Calculated properties

Compound	Symmetry	Case	Functional	Remark	Result	expt.
Co2NiPd	P4/nmm	-	DFT-LDA	-	elastic constant C13 203.6 GPa; elastic constant C33 326.6 GPa; elastic constant C44 147.0 GPa; largest spin moment on one atom 1.777 μB; orbital moment of the most magnetic element 0.078 μB; Poisson's ratio (Hill average) 0.305	-
Ca4MgTe5	R-3m, #166	pressure: 1.5 GPa	HSE06 hybrid DFT	-	calculated smallest direct gap 3.151 eV	-
AuAlO2	I-42d, #122	same cell size and shape as AgAlO2	r2SCAN meta-GGA	-	density of states within about 0.2 eV of the Fermi level 0.394 states/eV per atom	-
Pd3Nb2S8	P-3m1, #164	-	rVV10	doubtful	hole mass (harmonic mean over directions) 1.729 m_e	-
n = 2 Ruddlesden–Popper Sr3Ti2O7	-	biaxially strained by -0.75% in the (100) plane	DFT (PBEsol)	-	energy relative to the unstrained cell 1.637 meV/atom; mean in-plane stress, positive in tension -2.514 GPa	-
RhSn2	I4/mcm, #140	under biaxial strain of +2% in the (110) plane, other dimensions fixed	r2SCAN meta-GGA	-	mean distance to the nearest neighbour 2.832 Å; shortest distance from Sn to its first shell of neighbours 2.823 Å; longest distance from Sn to its first shell of neighbours 3.613 Å	-
SrRh4P3	P4/mmm, #123	-	DFT (PBEsol)	-	lowest optical phonon at the zone centre (negative if imaginary) 76.39 cm⁻¹	-
Mg2Cd2ZnSe5	P1, #1	same cell size and shape as Mg2Cd2ZnS5	DFT (PBEsol)	doubtful	hole mass (harmonic mean over directions) 0.357 m_e	-
CsNa4LiBi2	P3m1, #156	-	revTPSS	doubtful: it includes the strain energy of another functional's geometry	formation energy -0.36 eV per atom	-
Tl3ClBr2	P-3m1, #164	-	HSEsol+SOC	-	calculated smallest direct gap 2.373 eV; shear modulus (Hill average) 7.23 GPa; Young's modulus (Hill average) 19.50 GPa; elastic constant C11 31.30 GPa; elastic constant C12 14.14 GPa; elastic constant C13 19.32 GPa	-
BaCa2Cd	Cmcm, #63	-	HSE06 hybrid DFT	-	bulk modulus 17 GPa	-
RbCo3O6	C2/m, #12	biaxially strained by +2% in the (010) plane	SevenNet-l3i5 (machine-learned potential)	-	energy relative to the unstrained cell 3.038 meV/atom; mean in-plane stress, positive in tension 1.733 GPa	-
AuPb	P63/mmc, #194	-	optB88-vdW	-	bulk modulus 56 GPa	-
Zn3CdIr4Rh4Al4	P-43m, #215	-	SevenNet-0 (machine-learned potential)	-	shear modulus (Hill average) 44.57 GPa; Young's modulus (Hill average) 124.6 GPa; elastic constant C11 250.9 GPa; elastic constant C12 179.8 GPa; elastic constant C44 51.87 GPa; Poisson's ratio (Hill average) 0.398	-
RuGe4	P3121, #152	-	WC	doubtful: it includes the strain energy of another functional's geometry	formation energy -0.13 eV per atom	-
MnCo2Ni	P4/mmm, #123	-	PET-OMat-S (machine-learned potential)	not the ground state	volume 10.8 Å³ per atom	-
LaY4	Cmmm, #65	-	DFT (PBEsol)	-	volume 31.7 Å³ per atom	-
BaGa2PbO6	R-3	-	N12	-	formation energy -1.79 eV per atom	-
Hf4Ru3Co	Pmmm, #47	-	PBEsol+SOC	-	density of states within about 0.2 eV of the Fermi level 0.538 states/eV per atom; largest spin moment on one atom 0.569 μB; largest orbital moment on one atom, in size 0.041 μB	-
Pt3PdS8	R-3m	-	r²SCAN+D3(BJ)	-	electron effective mass 0.37 electron masses	-
ZrTi2N3	I4/mmm	-2.25% uniaxial strain along [110]	MVS	-	density of states within about 0.2 eV of the Fermi level 0.370 states/eV per atom	-
AgCu4CoSn2	Pmm2	-2% biaxial strain in the (010) plane	r2SCAN meta-GGA	-	density of states within about 0.2 eV of the Fermi level 0.274 states/eV per atom; spin polarisation near the Fermi level -9.66 %; largest spin moment on one atom 1.784 μB; energy relative to the unstrained cell -16.41 meV/atom; mean in-plane stress, positive in tension -2.071 GPa	-
Hf5TiC2N4	C2/m	+0.5% biaxial strain in the (001) plane	r2SCAN meta-GGA	-	lattice constant a 16.60 Å; lattice constant b 3.205 Å; lattice constant c 5.536 Å; density 12.19 g/cm³; mean distance to the nearest neighbour 2.239 Å; shortest distance from C to its first shell of neighbours 2.222 Å	-
C5H5BrClN	Pca21, #29	pressure: 1 GPa	HSE06+D3(BJ)	-	electron effective mass 2.77 electron masses	-
TaNbVWTe8	Cm, #8	biaxially strained by +1.5% in the (100) plane	r²SCAN+rVV10	doubtful	magnetic moment 0.13 μB per atom	-
Au3Cu3Ga2	Pmmm, #47	-	HSE06 hybrid DFT	doubtful: it relaxed to a cell whose proportions differ from the given one's by over 8%	formation energy -0.14 eV per atom	-
LiBSe2	I-42d, #122	-	DFT (PBEsol)	-	bulk modulus 58 GPa	-
NbCrP	P-62m, #189	-	TM	doubtful: it includes the strain energy of another functional's geometry	formation energy -0.82 eV per atom	-
CrPt12Sn3	P4/mmm, #123	-	r2SCAN meta-GGA	-	density of states within about 0.4 eV of the Fermi level 0.626 states/eV per atom; spin polarisation near the Fermi level 36.87 %; largest spin moment on one atom 3.253 μB	-
Sn4GaS8	F-43m, #216	-	HSE06 hybrid DFT	-	Poisson's ratio (Hill average) 0.408; longitudinal speed of sound in a polycrystal 3.684 km/s; transverse speed of sound in a polycrystal 1.452 km/s; elastic Debye temperature 170.7 K	-
γ-tellurium dioxide	-	sheared by +4.5% between the [010] and [100] axes	DFT-LDA	-	calculated smallest direct gap 3.226 eV	unstrained TeO2 (alpha-TeO2 (paratellurite), P41212): smallest direct gap = 3.79 eV (powder, diffuse reflectance spectroscopy)
Ti2ZnN MAX phase	-	-	DFT (PBEsol)	-	bulk modulus 151 GPa	-